| crystal | space group | case | method | remark | highest zone-center phonon frequency [cm-1] | experimental value |
|---|---|---|---|---|---|---|
| OsO<sub>2</sub>F<sub>4</sub> | P6<sub>1</sub> | +0.5% biaxial strain in the (0001) plane | r2SCAN+D3(BJ) | without LO-TO splitting | 1021 | - |
| AlZr<sub>4</sub>In<sub>5</sub> | P4/mmm | - | DFT (PBEsol) | without LO-TO splitting | 194 | - |
| Mo<sub>4</sub>AlGeC<sub>2</sub> | P-6m2 | - | hybrid DFT (HSE06) | without LO-TO splitting | 626 | - |
| Tl<sub>3</sub>AsS<sub>3</sub> | R3m | +1.6% biaxial strain in the (0001) plane | DFT (PBEsol) | without LO-TO splitting | 342 | unstrained Tl3AsS3 (R3m): highest zone-centre phonon = 357 cm⁻¹ (powder, 77 K, infrared absorption) |
| YTaPb | P4/nmm | - | hybrid DFT (HSE06) | without LO-TO splitting | 175 | - |
| Sc<sub>2</sub>Al<sub>3</sub>InN<sub>6</sub> | P1 | - | PET-OMAD-S (machine-learned potential) | without LO-TO splitting | 670 | - |
| Nb<sub>4</sub>V | I4/m | - | PET-OMat-S (machine-learned potential) | without LO-TO splitting | 201 | - |
| KAsH<sub>4</sub> | C2 | - | DFT (PBEsol) | without LO-TO splitting | 2054 | - |
| ReFe<sub>2</sub>Si<sub>3</sub> | Cmmm | - | DFT (PBEsol) | without LO-TO splitting | 455 | - |
| Fe<sub>4</sub>Ni<sub>3</sub> | I4/mmm | - | EAM (force field) | doubtful: it relaxed to a cell whose proportions differ from the given one's by over 8%; without LO-TO splitting | 270 | - |
| Ba4CdO5 | I4/m | - | DFT (PBEsol) | without LO-TO splitting | 337 | - |
| Rb<sub>2</sub>CdPbTe<sub>4</sub> | I-42m | - | PET-OMAD-S (machine-learned potential) | without LO-TO splitting | 156 | - |
| Co2PtNi2Al3 | Pmm2 | - | MACE-MPA-0 (machine-learned potential) | without LO-TO splitting | 339 | - |
| Al<sub>2</sub>B<sub>2</sub>P<sub>3</sub>As | P3m1 | - | DFT (PBEsol) | without LO-TO splitting | 711 | - |
| SrCaSiO4 | Cmcm | - | rigid-ion Morse (force field) | doubtful: it relaxed to a cell whose proportions differ from the given one's by over 8%; without LO-TO splitting | 918 | - |
| purple plague (AuAl2) | Fm-3m | - | DFT (PBEsol) | without LO-TO splitting | 265 | - |
| ZrNbHg6 | Amm2 | - | PET-MAD-S 1.6 (machine-learned potential) | without LO-TO splitting | 146 | - |
| Ba4Hf3Se10 | I4/mmm | - | SevenNet-l3i5 (machine-learned potential) | without LO-TO splitting | 228 | - |
| Sc<sub>5</sub>Co<sub>4</sub>Ge | P4/mmm | - | PET-OMat-S (machine-learned potential) | without LO-TO splitting | 302 | - |
| SrMg<sub>5</sub>Bi<sub>4</sub> | P-3m1 | - | SevenNet-l3i5 (machine-learned potential) | without LO-TO splitting | 186 | - |
| HgSbAs | P3m1 | - | DFT (r2SCAN) | without LO-TO splitting | 198 | - |
| MgLa<sub>2</sub>CoAg | P4/mmm | - | MACE-MPA-0 (machine-learned potential) | without LO-TO splitting | 336 | - |
| Ba3GeBr2 | Immm | - | PET-OMat-S (machine-learned potential) | without LO-TO splitting | 129 | - |
| C<sub>10</sub>H<sub>8</sub>BrP<sub>3</sub>O<sub>2</sub> | P2<sub>1</sub>/m | - | rVV10 | without LO-TO splitting | 3128 | - |